Computed values

When tetragonal Fe2Ru3RhSn2 (P-4m2) is calculated with r²SCAN, the G-modulus is 100 GPa and the Young's modulus is 260 GPa.
We ran r2SCAN+U+rVV10 on LaVF7 (P21) (remark: the magnetic order is undecided) and found that its largest atom-resolved magnetic moment is 0.77 Bohr magnetons, its net magnetization is 0.09 T and its magnetic energy difference ΔE = E_other − EFM (lowest-energy other order) is 0.0 meV per magnetic atom.
We ran r²SCAN on Cu3VO6 (P-1) and found that its largest atom-resolved magnetic moment is 0.67 Bohr magnetons, its net magnetization is 0.00 T and its magnetic energy difference ΔE = E_other − EFM (lowest-energy other order) is -4 meV per magnetic atom.
When monoclinic ZnGaSnSb3 (P2_1) is calculated with r2SCAN+rVV10, the average volume per atom is 30.1 Å³ per atom.
When monoclinic Co3Sb4 (C2/m) is calculated with r2SCAN+rVV10, the computed VBM–CBM gap is 0.00 eV.
When rhombohedral Sr3V2O8 (R-3m) is calculated with G0W0 with the Bethe-Salpeter equation (from r2SCAN) (remark: estimated for the indirect exciton, with the direct one at 4.23 eV), the computed G0W0+BSE optical gap is 4.05 eV. Experimentally, it has a band gap of 3.45 eV (powder, 295 K, UV-visible diffuse reflectance).
When orthorhombic LiRuGe (Cmcm) is calculated with r²SCAN, the volumetric mass density is 7.54 g cm⁻³, the E_hull (compound itself excluded from the hull) is 1 meV per atom, the cohesive energy per atom is 4.24 eV atom⁻¹ and the DOS at the Fermi level is 0.29 per eV per atom.
When orthorhombic AuScGeO5 (Pmma) is calculated with r²SCAN, the net magnetization is 0.00 μB per atom.
We ran r2SCAN+U on monoclinic Mn2AlO2F3 (P2_1) and found that its net magnetization is 0.00 μB per atom.
We ran r²SCAN on tetragonal V4Ni5 (I4/mmm) and found that its largest atom-resolved magnetic moment is 0.62 Bohr magnetons, its net magnetization is 0.00 T, its magnitude of the spin polarization at the Fermi level is 0.00 % and its magnetic energy difference ΔE = E_other − EFM (lowest-energy other order) is -6 meV per magnetic atom.
When monoclinic CuCd4O5 (C2/c) is calculated with r2SCAN+U, the net magnetization is 0.00 μB per atom.
When Tl8BaCaTe6 (I4/m) is calculated with r2SCAN+rVV10, the average volume per atom is 33.4 Å³ per atom.
When monoclinic Co2VO5 (C2/c) is calculated with HSE, the HSE06-calculated average altermagnetic (AM) splitting of opposite-spin bands is 0.119 eV.
We ran r²SCAN on chalcopyrite ZnSiAs2 and found that its average volume per atom is 21.5 Å³ per atom.
We ran r²SCAN on monoclinic SbAsTe2Se (C2/m) and found that its high-frequency dielectric constant ε∞ (r2SCAN) is 25.53.
When monoclinic CuInSnGeAs4 (Pc) is calculated with r²SCAN, the enthalpy of formation is -0.15 eV atom⁻¹.
We ran r²SCAN on RuB (P-6m2) and found that its G-modulus is 193 GPa and its Young's modulus is 483 GPa.
We ran r2SCAN+rVV10 on trigonal Li2CrNb2S6 (P-3m1) and found that its volumetric mass density is 4.04 g cm⁻³, its E_hull (compound itself excluded from the hull) is 20 meV per atom, its cohesive energy per atom is 4.91 eV atom⁻¹ and its DOS at the Fermi level is 0.25 per eV per atom.
We ran PBEsol+Gutzwiller on trigonal Lu5ZrMnCo9Si2 (P3m1) (bands: pbesol) and found that its ratio of the Gutzwiller effective mass to the band mass is 1.16, its electronic specific heat coefficient per formula unit (Gutzwiller approximation) is 47.3 mJ/(mol K²) and its single-axis root-mean-square local moment of the most magnetic atom in the Gutzwiller approximation is 2.00 Bohr magnetons.
When orthorhombic Mg5MnV2O8 (I2_12_12_1) is calculated with r2SCAN+U, the average volume per atom is 9.7 Å³ per atom.
We ran r²SCAN on monoclinic ZnHf2O5 (Cc) and found that its average volume per atom is 12.5 Å³ per atom.
When monoclinic Rb8Cu3Pd9S16 (P2/m) is calculated with r2SCAN+rVV10, the E(lowest collinear) − E(spin spiral) is 2.0 meV per magnetic atom, the twist rate of the spin spiral is 203 ° per nm, the real-space periodicity of the spiral magnetic order is 18 Å and the angular deviation δθ from collinearity for the nearest twisted spin pair in the magnetic spiral is 57 degrees.
We ran r2SCAN+rVV10 on trigonal Ni3In2Bi5 (P-3m1) and found that its volumetric mass density is 10.02 g cm⁻³, its E_hull (compound itself excluded from the hull) is 50 meV per atom, its cohesive energy per atom is 3.31 eV atom⁻¹ and its DOS at the Fermi level is 0.36 per eV per atom.
When tetragonal Ca5Ni16H19 (P4/mmm) is calculated with r²SCAN, the enthalpy of formation is -0.32 eV atom⁻¹.